Simulation summary

In experiments on Ca3Al2O6 (Pm-3m) at ambient pressure, the volume is 13.43 Å³/atom (diffraction).
Q: What does DFT (LDA) give for tetragonal calcium aluminum oxide Ca3Al2O6 in #139 (at 6 GPa)?
A: The atomic volume is 10.7 Å3/atom.

Task: estimate the DFT-PBEsol result for ZnSnP2 in R3m.
Answer: atomic volume 22.3 Å3/atom